{"formula": "MgCdSSe", "sg": "Pmm2", "case": "biaxially strained by -3% in the (001) plane, cell otherwise fixed", "xc": "DFT-PBEsol", "static εr": 7.9}
{"formula": "Ni-Ag-Cu-Sn compound Ni4AgCuSn2", "sg": "R-3m", "case": "uniaxial strain ε = +1.5% along [0001]", "xc": "DFT-PBE", "D(E) averaged from about 0.2 eV below to about 0.2 eV above EF [states/eV per atom]": 0.586, "total energy per atom referenced to zero strain [meV/atom]": 1.877, "uniaxial stress (tension positive) [GPa]": 2.592}
{"formula": "TaNbC2", "sg": "P-6", "case": "+1.6% biaxial strain in the (0001) plane", "xc": "PET-OMat-S (machine-learned potential)", "cell volume per atom [Å^3/atom]": 12.6}
{"formula": "potassium niobium oxide KNbO3", "sg": "P4mm", "case": "uniaxial strain ε = -2.25% along [110]", "xc": "DFT (LDA)", "remark": "doubtful", "electron band mass [m₀]": 0.40}
{"formula": "Sn2LiAg3H4", "sg": "C2", "xc": "DFT-PBE", "remark": "doubtful: it includes the strain energy of another functional's geometry", "heat of formation [eV/atom]": 0.28}
{"formula": "CdZnTe2", "sg": "P3m1", "case": "+0.5% biaxial strain in the (0001) plane", "xc": "DFT-PBE", "electron band mass [m₀]": 0.07}
{"formula": "B2 LaHg", "xc": "rSCAN", "cell volume per atom [Å^3/atom]": 30.0, "experiment": "volume 28.25 Å³/atom (diffraction)"}
{"formula": "mercury iodide HgI", "sg": "P6_3mc", "xc": "rev-vdW-DF2", "remark": "doubtful", "D(E) averaged from about 0.2 eV below to about 0.2 eV above EF [states/eV per atom]": 0.451, "⟨vF⟩ [10⁵ m/s]": 3.277}